rhombohedral LiNbO3 (R3c, rhombohedral) / DFT (r2SCAN) / binding energy per atom relative to free atoms: 6.10 eV atom⁻¹
covellite CuS / MS2 / mean atomic volume: 16.8 Å^3/atom; vs measured: volume = 16.97 Å³/atom (diffraction)
KTP-type RbTiO(PO4) / optB88-vdW / second-order elastic constant C33: 161 GPa / second-order elastic constant C44: 53.3 GPa / second-order elastic constant C66: 44.6 GPa
monoclinic SnGeS3 (P21/c, monoclinic) / revPBE (remark: it relaxed far from the starting structure) / unit-cell parameter a: 9.801 Å / length of lattice vector b: 11.146 Å / c-axis length: 6.995 Å / unit-cell angle β: 102.17 °; vs measured: b = 10.22, c = 6.873 Å (on the paper's own axes)